First-principles data

Ta$_{2}$W$_{9}$Mo in P$\bar{3}$m1, +0.8% biaxial strain in the (11-20) plane by PBEsol -> average volume per atom 16.1 Å3/atom
PtNi4 in I4/m, +2.4% biaxial strain in the (001) plane by MEAM (force field) -> average volume per atom 12.0 Å3/atom
gadolinia (Gd$_{2}$O$_{3}$) in P6$_{3}$/mmc by r2SCAN -> average volume per atom 16.0 Å3/atom; vs expt.: Gd2O3 (Ia-3): volume 15.70 Å³/atom (diffraction)
SnMoS4 in P2/m by rVV10 -> average volume per atom 21.5 Å3/atom
Mg$_{2}$TaN$_{3}$ in C2/c by PBEsol -> average volume per atom 12.2 Å3/atom
HgSiCl$_{6}$ in R$\bar{3}$ by r2SCAN -> average volume per atom 22.7 Å3/atom
GePtS$_{2}$Te$_{2}$ in P$\bar{3}$m1 by BEEF-vdW -> average volume per atom 23.1 Å3/atom
krypton (Kr) in Im$\bar{3}$m by vdW-DF3-opt1 -> average volume per atom 43.0 Å3/atom
Ni2GeSi in Pmc21, +0.8% uniaxial strain along [100] by PBEsol -> average volume per atom 12.5 Å3/atom
antimony triselenide (Sb$_{2}$Se$_{3}$) in R$\bar{3}$c by PBEsol -> average volume per atom 28.9 Å3/atom; vs expt.: Sb2Se3 (Pnma): volume 27.09 Å³/atom (diffraction)
V$_{2}$Re$_{2}$Mo$_{3}$ in C2/m by r2SCAN -> average volume per atom 14.7 Å3/atom
CuCo$_{2}$Al$_{3}$ in I4/mmm by PBEsol -> average volume per atom 11.8 Å3/atom
Cu$_{4}$Ag$_{2}$Al$_{9}$ in C2/m, +0.75% uniaxial strain along [010] by CHGNet 0.3.0 (machine-learned potential) -> average volume per atom 15.2 Å3/atom
Sc$_{5}$GaN$_{6}$ in C2/m, +1% biaxial strain in the (001) plane by r2SCAN -> average volume per atom 11.3 Å3/atom
zinc gallium selenide (ZnGa$_{2}$Se$_{4}$) in Fd$\bar{3}$m, -1.5% uniaxial strain along [110] by N12 -> average volume per atom 21.4 Å3/atom
Na$_{2}$CdSiSeS$_{3}$ in Cm by HSE06 -> average volume per atom 21.9 Å3/atom